Q: What does DFT-HSE06 give for the (1 0 0) surface of Pt₈Al [I4/mmm] (4.1 Å thin film)?
A: The mean density of states in a window of roughly ±0.2 eV centred on E_F is 0.832 states/eV per atom.

Task: estimate the RS-DDH result for vanadium substituting for zirconium (site 2 of 2) in Lu₄Zr₃O₁₂ [P1̄] (1-in-6 replacement).
Answer: theoretical HOMO-LUMO gap 3.750 eV, net spin magnetic moment per cell 1 Bohr magnetons and largest local spin magnetic moment μ_spin 0.839 Bohr magnetons

Task: estimate the rVV10 result for the point defect Ca_Li in LiO₈ [P1̄] (1-in-4 replacement) (remark: doubtful: a missing or small moment may come from starting with too little spin, or none).
Answer: mean density of states in a window of roughly ±0.4 eV centred on E_F 0.363 states/eV per atom

Task: estimate the DFT-r2SCAN result for a (100) surface slab of Pd₇Ni₅ (~11 Å thick, outermost Ni replaced by Cu).
Answer: theoretical bandgap 0.00 eV

Task: estimate the DFT-r2SCAN result for the (0001) surface of YAgSSe [R3̄m] (10.9 Å thin film).
Answer: surface energy 0.32 J m⁻²

Q: What does DFT-r2SCAN give for Pd₂AgAuZn [Cmcm]?
A: The heat of formation is -0.34 eV per atom.

Q: What does DFT (LDA) give for a two-dimensional crystal of ordered GaTe₀.₂₅S₀.₇₅ [Cm] (2L) (remark: doubtful)?
A: The electron affinity χ is 3.85 eV.

Task: estimate the DFT (LDA) result for MnFeAl₂ [Fm3̄m] (remark: doubtful: it includes the strain energy of another functional's geometry).
Answer: heat of formation -0.28 eV per atom

Task: estimate the DFT-HSE06 result for the (1 1 0) surface of TaPd [P4/mmm] (7.9 Å thin film).
Answer: workfunction 4.22 eV

Q: What does DFT-HSE06 give for Mg₃BeC₂ [Pn3̄m] (remark: doubtful: the cell and its end members may not have kept one structure)?
A: The mixing enthalpy with respect to Fm3̄m Mg₂C and Fm3̄m Be₂C is 252.9 meV atom⁻¹.

Q: What does MGGAC give for the (101̄0) surface of Hf₃IrAl₃Si₂ [P6̄2m] (5.7 Å thin film)?
A: The mean density of states in a window of roughly ±0.2 eV centred on E_F is 0.369 states/eV per atom.

Q: What does DFT-PBEsol give for wolframite-type nickel molybdate [P2/c] (remark: not the ground state)?
A: The largest local spin magnetic moment μ_spin is 1.476 Bohr magnetons.
As measured, NiMoO4 (C2/m) has an ordered moment of 1.62 μB (for Ni, 1.5 K, neutron powder diffraction).

Q: What does DFT-HSE06 give for the neutral point defect Oᵢ in ordered Hg₀.₅Zn₀.₅Se [P4̄m2] (32-atom cell, μ_i = μ_i(pure element))?
A: The formation enthalpy is 0.22 eV.

Task: estimate the BLYP result for the point defect P_Se in Cu₂CdSnS₂Se₂ [Fmm2] (1-in-8 replacement) (remark: doubtful: it includes the strain energy of another functional's geometry).
Answer: substitution energy 0.87 eV

Task: estimate the HISS result for Ag₂AsOF₅ [Imm2].
Answer: theoretical widest DOS gap near the Fermi level E_F 4.288 eV and theoretical HOMO-LUMO gap 4.288 eV

Task: estimate the HISS result for CaScAuTe₃ [P2₁/m].
Answer: theoretical min. direct gap 0.590 eV and direction-averaged hole mass m_h (harmonic mean) 0.207 m0